DFT results

compound & symmetry & case & measured & theory & remark & result \\
\hline
monoclinic MgZnO₂ & C2/m, #12 & - & Mg0.5Zn0.5O (alloy): band gap = 4.5 eV (film) & r2SCAN+rVV10 & - & computed largest spacing between adjacent energy levels near the Fermi level 2.708 eV; computed gap between the highest occupied and lowest unoccupied levels 2.708 eV \\
Bi2Sb4Se6Te3 & C2/m & sheet, 2 layers & - & DFT-LDA & - & CBM depth below vacuum 4.89 eV \\
monoclinic Y₂Si₂O₇ & P2₁/m, #11 & - & a = 5.036, b = 8.065, c = 7.327 Å (single crystal, single-crystal X-ray diffraction, on the paper's own axes) & GGA-PBEsol & - & a-axis length 5.030 Å; b-axis lattice constant 8.034 Å; lattice parameter c 7.326 Å \\
YPtGa3 & I-4m2 & - & - & MACE-MPA-0 (machine-learned potential) & - & average volume per atom 18.3 Å³/atom \\
(11-20) trigonal Ga₃AlN₄ surface & P3m1, #156 & 4.7 Å film & - & PBE0@PBE & - & CBM depth below vacuum 3.33 eV \\
monoclinic Mo₂SSe₂Te & P2₁/m, #11 & two-dimensional crystal, 1 layer & - & r²SCAN & - & average electron effective mass 0.55 m₀ \\
InGaAl2P4 & P3m1 & Si substituting for P (next to 4 Al), 25% Si & - & HSE & doubtful & total spin moment per cell 0.000 μB; max. atomic spin moment ms 0.000 μB \\
NbSe₂ & - & neutral niobium vacancy in a sheet, under +2.4% of biaxial strain in its plane, 36-atom cell & - & GGA-PBE & - & electron work function 5.56 eV \\
(010) monoclinic Ga₃AlS₆ surface & Cm, #8 & 3.7 Å film & - & GGA-PBE & - & ionization potential (IP) 5.64 eV \\
zinc-blende CdSe & F-43m & Mn substituting for Cd, 25% Mn & - & GGA-PBEsol & - & a-axis length 6.011 Å; average distance from the impurity site to the 4 nearest atoms 2.503 Å; atomic volume change ΔΩ/Ω0 -4.053 % \\
rhombohedral MgNi₄S₈ & R-3m, #166 & neutral sulfur vacancy (3-fold site), 26-atom cell, from the pure elements & - & r²SCAN & - & ΔEf 0.60 eV \\
hexagonal InS & P-6m2, #187 & two-dimensional crystal, 2 layers & - & HSE06+D3(BJ) & - & ionization potential (IP) 6.57 eV \\